According to r²SCAN, CsCaMnF$_6$ (space group Imma, No. 74) has a max. atomic spin moment m$_s$ of 3.720 μ_B.
At the GGA-PBE level, La$_4$Al$_3$FeO$_{12}$ (space group Im$\bar{3}$m, No. 229) shows a max. atomic spin moment m$_s$ of 0.891 μ_B.
According to r²SCAN, SrMn$_2$VO$_6$ (space group C2/m, No. 12) has a max. atomic spin moment m$_s$ of 3.900 μ_B.
According to optB86b-vdW, HfVTi$_2$O$_8$ (space group Cmm2, No. 35) has a max. atomic spin moment m$_s$ of 0.889 μ_B.
According to GGA-PBEsol, Rb$_3$CrBr$_6$ (space group I4/mmm, No. 139) has a max. atomic spin moment m$_s$ of 2.883 μ_B.
According to TASK, Cs2MnTe2 (space group Ibam) has a max. atomic spin moment m$_s$ of 4.463 μ_B.
At the HSE level, Ba$_2$HfVO$_6$ (space group P4/mmm, No. 123) shows a max. atomic spin moment m$_s$ of 0.985 μ_B.
At the GGA-PBEsol level, cubic Sr$_2$NiMoO$_6$ (-1% biaxial strain in the (001) plane) shows a max. atomic spin moment m$_s$ of 1.550 μ_B, an energy relative to the unstrained structure of 2.336 meV per atom and an average in-plane stress (tensile positive) of -2.976 GPa. Experimentally, unstrained Sr2NiMoO6 (I4/m) has an ordered moment of 1.88 μB (for Ni, 20 K, neutron powder diffraction).
At the LDA (VWN) level, ZnNiO2 (space group R-3m) (on the lattice of CdNiO2) shows a max. atomic spin moment m$_s$ of 1.504 μ_B.
According to r²SCAN+D3(BJ)-ATM, NaNdS2 (space group R-3m) has a max. atomic spin moment m$_s$ of 2.999 μ_B.
At the HSE level, Pb$_2$FeSe$_2$Te (space group P3m1, No. 156) shows a max. atomic spin moment m$_s$ of 3.473 μ_B.
According to PBE+U, Cs3B2V3O12 (space group P-62m) has a max. atomic spin moment m$_s$ of 0.000 μ_B.
At the GGA-PBEsol level, Mn$_2$Ni$_3$Zn (space group P4/mmm, No. 123) shows a max. atomic spin moment m$_s$ of 3.354 μ_B.
At the GGA-PBE level, Mo6Cr6Fe (space group R-3m) shows a max. atomic spin moment m$_s$ of 0.000 μ_B.
At the GGA-PBE level, La$_8$Rh$_3$Co$_2$C$_{12}$ (space group C2/m, No. 12) shows a max. atomic spin moment m$_s$ of 0.000 μ_B.
According to GGA-PBE, VO$_2$ (space group Pnma, No. 62) has a max. atomic spin moment m$_s$ of 1.049 μ_B and a total energy with respect to the I4/m structure of -66.19 meV per atom.
According to GGA-PBE, Mo4InSe8 (space group F-43m) (+3% uniaxial strain along [110]) (remark: doubtful: the cells may differ in a second way, such as a distortion that only some of them made, so their differences needn't come from the stated change) has a max. atomic spin moment m$_s$ of 0.138 μ_B.
At the PBE+U level, Cs2InFeF6 (space group Fm-3m) shows a max. atomic spin moment m$_s$ of 4.390 μ_B.
At the GGA-PBEsol level, Cu$_2$FeSnS$_4$ (space group Fmm2, No. 42) (+1.5% uniaxial strain along [100]) shows a max. atomic spin moment m$_s$ of 2.990 μ_B, an energy relative to the unstrained structure of 1.048 meV per atom and a uniaxial stress σ (positive in tension) of 1.240 GPa.
At the PBE+U level, RbMn$_3$VO$_9$ (space group P$\bar{6}$c2, No. 188) shows a max. atomic spin moment m$_s$ of 3.160 μ_B.
According to GGA-PBE, MnO$_2$ (space group P4$_2$nm, No. 102) (-1.5% biaxial strain in the (001) plane) has a max. atomic spin moment m$_s$ of 2.236 μ_B, an energy relative to the unstrained structure of 5.081 meV per atom and an average in-plane stress (tensile positive) of -5.781 GPa. As measured, unstrained MnO2 (rutile, P42/mnm) has an ordered moment of 2.34 μB (for Mn, neutron scattering).
At the PBE+U level, Sr$_4$Ir$_3$CrO$_{12}$ (space group P$\bar{1}$, No. 2) shows a max. atomic spin moment m$_s$ of 2.850 μ_B.
According to r²SCAN+rVV10, CrI3 (space group R-3) has a max. atomic spin moment m$_s$ of 3.067 μ_B. Experimentally, CrI3 (R-3) has an ordered moment of 3 μB (for Cr, 4 K, neutron powder diffraction).
At the r²SCAN level, Rb$_2$Mn$_2$O$_3$F$_2$ (space group C2/m, No. 12) shows a max. atomic spin moment m$_s$ of 3.770 μ_B.